formula	symmetry	case	method	result	lab value
rosiaite-type MnSb₂O₆	-	-	DFT-HSE06	calculated Eg^dir 2.84 eV	MnSb2O6 (P321): band gap 1.78 eV (nanostructure, photoacoustic spectroscopy)
α-K₂Hg₃Sn₂S₈	-	-	r²SCAN+rVV10	volumetric mass density 4.80 g/cm³; formation energy ΔEcp relative to the most competing phases 1 meV per atom; E_coh 3.03 eV atom⁻¹	density 4.816 g/cm³ (α, orthorhombic, X-ray density)
NaMgBi	P4/nmm	-	HSE06 with spin-orbit coupling	minimum direct gap minus fundamental gap from HSE06 with spin-orbit coupling 0.00 eV; HSE06 energy gap without minus with spin-orbit interaction 0.61 eV	-
Ba2PdUO6	I4/m	-	DFT-r2SCAN	ion-clamped dielectric constant (r²SCAN) 5.83	-
SrCdTl	#62	-	DFT-r2SCAN	volumetric mass density 7.52 g/cm³; formation energy ΔEcp relative to the most competing phases -27 meV per atom; E_coh 2.09 eV atom⁻¹; density of states at the Fermi level 0.43 per eV per atom	-
Mn7MoO12	R3m	-	DFT-r2SCAN	volumetric mass density 4.96 g/cm³; formation energy ΔEcp relative to the most competing phases 201 meV per atom; E_coh 5.02 eV atom⁻¹; density of states at the Fermi level 0.27 per eV per atom	-
MnRhIr	#62	-	DFT-r2SCAN	formation energy from the elements -0.29 eV atom⁻¹	-
CmB6	Pm-3m	-	DFT-PBE	formation energy from the elements -0.42 eV atom⁻¹	-
SBr₄	#215	-	r²SCAN+D4	magnetization M 0.00 μB/atom	-
ZrBH	#63	-	DFT-PBE	elastic shear modulus 120 GPa; Young modulus 292 GPa	-
Mg	#139	compare: elements	RPBE	volume V from the Hammer–Hansen–Nørskov functional (RPBE) 23.70 A^3/atom; RPBE formation energy 0.029 eV atom⁻¹	Mg (P63/mmc): volume 23.24 Å³/atom (diffraction)
AlCr(BO₃)₂	#148	-	DFT-PBE	volumetric mass density 3.84 g/cm³; formation energy ΔEcp relative to the most competing phases 25 meV per atom; E_coh 6.30 eV atom⁻¹	-
Ti3W2C3N2	I4/mmm	-	DFT-r2SCAN	formation energy from the elements -0.90 eV atom⁻¹	-
CsRbGe2Br6	Fm-3m	-	HSEsol	mean atomic volume 32.6 A^3/atom	-
Zn₂SnSe₄	#121	-	DFT-HSE06	magnetization M 0.00 μB/atom	-
scheelite-type NaReO₄	-	-	DFT-HSE06	mean atomic volume 14.4 A^3/atom	-